Compound & Space group & System & experiment & Functional & Result \\
\hline
rock-salt TiN & Fm-3m & - & - & GGA-PBEsol & DOS within ~0.4 eV of E_F 0.406 states/eV per atom \\
cubic AlCu3Te4 & P-43m & - & - & r2SCAN+rVV10 & DOS within ~0.4 eV of E_F 0.463 states/eV per atom \\
orthorhombic NiNbAs & Pnma & - & - & GGA-PBEsol & atomic volume 13.9 Å3/atom \\
hexagonal Pt2Co & P-62m & (10-10)-oriented surface, 6.3 Å film & - & GGA-PBEsol & net magnetization 0.97 μ_B/atom \\
BaTiO3 & C2221 & Bi substituting for Ba (site 1 of 2), 1 in 6 & undoped BaTiO3 (P4mm): band gap 3.25 eV & HSE06 & calculated maximum bandgap in the neighbourhood of the Fermi energy 3.559 eV; calculated E_gap (HOMO-LUMO) 0.000 eV \\
rhombohedral MoLi2NaO3F3 & R3 & - & - & vdW-DF3-opt1 & Debye temperature from elastic constants 450.3 K \\
B2 TiRu & Pm-3m & - & volume 14.47 Å³/atom (diffraction) & GGA-PBEsol & atomic volume 14.1 Å3/atom \\
tetragonal ZnAg2SiTe4 & I-4 & Si-site Sb, 12.5% Sb & - & HSE06 & calculated maximum bandgap in the neighbourhood of the Fermi energy 0.363 eV; total magnetic moment per cell 1 μ_B; maximum atom-resolved spin moment 0.115 μ_B \\